crystal; symmetry; system; functional; cell volume per atom [A^3/atom]; experiment
tetragonal La2O2Sb; I4/mmm, tetragonal; -; HSE06; 23.0; -
orthorhombic NNi2Si2Sr; Fmmm, orthorhombic; -; HISS; 14.1; -
cubic Cs4FI3; Pm-3m, cubic; -; PET-OMAD-S (machine-learned potential); 50.9; -
triclinic O16Sn7Zr; P1, triclinic; -; r²SCAN; 11.0; -
monoclinic HfSe2SnTe2; C2/m, monoclinic; -; PBEsol; 28.0; -
hexagonal HfTe; P-6m2, hexagonal; at 4 gigapascals; PBEsol; 21.9; -
KGaSe2; I-42d; -; LDA; 27.0; -
YRhP; P-62m; -; PBEsol; 16.6; -
tetragonal O5Sc2Sr2; P4/mmm, tetragonal; -; SCAN+rVV10; 14.4; -
rhombohedral aluminum nitride; R3m, rhombohedral; +0.8% [0001] uniaxial strain; r²SCAN; 10.5; unstrained AlN (P63mc): volume 10.43 Å³/atom (diffraction)
open-framework silicon (Si24); -; (010) plane strained biaxially by +0.5%; PBEsol; 21.8; unstrained Si (Fd-3m): volume 20.02 Å³/atom (298 K, diffraction)
tetragonal Si4Ta3Te4Zr; I4mm, tetragonal; -; r2SCAN+D3(BJ)-ATM+SOC; 21.4; -
tetragonal CoMg4; I4/m, tetragonal; -; r²SCAN; 18.4; -
monoclinic BiO4Rb2Sb; C2, monoclinic; -; MACE-MPA-0 (machine-learned potential); 22.6; -
MoP2; C2/m; at 9 GPa; HSE06; 13.7; -
Ruddlesden–Popper O7Sr3Ti2; -; (001) plane strained biaxially by -0.8%; PBEsol; 12.6; unstrained O7Sr3Ti2 (I4/mmm): volume 12.92 Å³/atom (diffraction)